Calculated properties

With PET-OMAD-S (machine-learned potential), we obtain for ZnPb<sub>4</sub>TeSe<sub>4</sub> (I4/m, #87) a bulk modulus of 45 GPa.
Calculations on zinc-blende aluminum nitride with MEAM (force field) (remark: without LO-TO splitting) yield a top optical phonon of 805 cm⁻¹. Measurements on AlN (F-43m) find a highest zone-centre phonon of 646 cm⁻¹ (film, infrared spectroscopic ellipsometry).
Calculations on ZnZrHfMg (P4mm, #99) with r²SCAN yield a density of states within about 0.2 eV of the Fermi level of 0.690 states/eV per atom, a Drude plasma energy (mean over directions) of 3.994 eV, a Drude plasma energy (in the basal plane) of 4.033 eV, a Drude plasma energy (along c) of 3.916 eV, a resistivity times mean free path, ρλ (mean over directions) of 15.09 10⁻¹⁶ Ω m² and a resistivity times mean free path, ρλ (in the basal plane) of 15.13 10⁻¹⁶ Ω m².
With HISS, we obtain for AlHg<sub>2</sub>AgO<sub>4</sub> (I-42m, #121) a volume of 14.7 Å³ per atom.
With r2SCAN+SOC, we obtain for AlZnTa<sub>2</sub> (Amm2, #38) (biaxial ε<sub>∥</sub> = +2%, (001) plane) a density of states within about 0.2 eV of the Fermi level of 0.435 states/eV per atom, a mean Fermi velocity of 3.984 10⁵ m/s, an energy relative to the unstrained cell of 13.28 meV/atom and a mean in-plane stress, positive in tension of 6.419 GPa.
With r2SCAN+D4, we obtain for Ba<sub>4</sub>P<sub>2</sub>FBr (P2/m, #10) a lowest optical phonon at the zone centre (negative if imaginary) of -82.82 cm⁻¹.
Calculations on Pb3SrTa2O9 (P63/m) with HSE yield a highest zone-centre vibration of the computed cell of 816.2 cm⁻¹.
Calculations on ZnAt<sub>2</sub> (C2/c, #15) with HSE06+D3 yield a highest zone-centre vibration of the computed cell of 186.6 cm⁻¹.
With EAM (force field), we obtain for MgTaCu4 (F-43m) a bulk modulus of 101 GPa.
Calculations on RuOsAs<sub>4</sub> (P2/m, #10) with GGA-PBEsol yield an energy of formation of -0.33 eV per atom.
Calculations on Cu<sub>2</sub>BeSiS<sub>4</sub> (I-42m, #121) (biaxial ε<sub>∥</sub> = +2%, (100) plane) with r2SCAN+D4 (remark: without LO-TO splitting) yield a top optical phonon of 572 cm⁻¹.
With PET-MAD-S 1.6 (machine-learned potential), we obtain for CdNaCs<sub>2</sub>F<sub>6</sub> (Fm-3m, #225) (biaxial ε<sub>∥</sub> = +2.4%, (001) plane) an energy relative to the unstrained cell of 3.464 meV/atom and a mean in-plane stress, positive in tension of 1.322 GPa.
Calculations on GaNbO4 (F-43m) with GGA-PBEsol yield a lowest optical phonon at the zone centre (negative if imaginary) of 24.82 cm⁻¹, a mean electronic relative permittivity of 2.443, a long-wavelength refractive index (mean over directions) of 1.563 and a birefringence (extraordinary less ordinary index) of 0.000.
With r²SCAN, we obtain for zinc silicate-III (biaxial ε<sub>∥</sub> = -0.5%, (010) plane) a longest distance from O to its first shell of neighbours of 1.633 Å and a strain normal to the (010) plane of 0.463 %.
Calculations on Ti3Cu4 (I4/mmm) (-1% uniaxial strain along [001]) with EAM (force field) (remark: doubtful: it relaxed to a cell whose proportions differ from the given one's by over 8%; without LO-TO splitting) yield a top optical phonon of 276 cm⁻¹.
With r²SCAN, we obtain for Rh<sub>3</sub>Ta (P6<sub>3</sub>/mmc, #194) a lowest optical phonon at the zone centre (negative if imaginary) of 103.0 cm⁻¹.
With GGA-PBEsol, we obtain for HfTaNbC3 (Imm2) an elastic Debye temperature of 628.3 K.
Calculations on Ag<sub>5</sub>Ir (Cmmm, #65) with r2SCAN+SOC yield a volume of 16.6 Å³ per atom.
Calculations on Ag2NaIrH6 (Fm-3m) with r²SCAN yield a volume of 9.9 Å³ per atom.
With rVV10, we obtain for PtSSe (P3m1) (at 2 GPa) a volume of 19.5 Å³ per atom.
With r²SCAN, we obtain for antimony phosphate (SbPO<sub>4</sub>) (Cmcm, #63) a mean electron mass of 0.95 electron masses.
Calculations on IrSrO<sub>6</sub>I (P312, #149) with rMGGAC (remark: doubtful) yield a hole mass (harmonic mean over directions) of 3.190 m_e.
Calculations on BGa<sub>3</sub>P<sub>3</sub>Sb (P3m1, #156) with GGA-PBEsol yield an energy of formation of -0.04 eV per atom.
With r²SCAN, we obtain for Sc3RuAg2 (P4/mmm) (+1% uniaxial strain along [001]) a mean transverse strain of -0.289 %.
Calculations on MoTa<sub>2</sub>AsP<sub>2</sub> (Amm2, #38) with PET-MAD-S 1.6 (machine-learned potential) yield an energy of formation of -0.75 eV per atom.
Calculations on W<sub>3</sub>Ti<sub>2</sub> (R-3m, #166) (ε<sub>biax</sub> = +3% in the (0001) plane, all other strains zero) with EAM (force field) yield a lowest optical phonon at the zone centre (negative if imaginary) of 120.7 cm⁻¹.
With AM05, we obtain for Pt<sub>3</sub>YP (P4mm, #99) a volume of 16.9 Å³ per atom.
With PET-MAD-S 1.6 (machine-learned potential), we obtain for Al<sub>2</sub>In<sub>3</sub>P<sub>3</sub>As<sub>2</sub> (R3m, #160) (P = 6 GPa) a volume of 22.8 Å³ per atom.
Calculations on V3In (Pm-3n) with PET-OMAD-S (machine-learned potential) yield a volume of 14.8 Å³ per atom.
Calculations on Mg6Zn2N (P4/mmm) with GGA-PBEsol yield a bulk modulus of 58 GPa.
With GW (G₀W₀@HSE06), we obtain for silicon phosphide (SiP) (R-3m, #166) (P = 1.5 GPa) a computed smallest direct gap of 2.818 eV. As measured, SiP (Cmc21) at ambient pressure has a band gap of 1.71 eV.
Calculations on Tl<sub>3</sub>Y<sub>2</sub>AcTe<sub>6</sub> (C2/m, #12) with SOGGA11-X yield a computed band gap of 2.83 eV.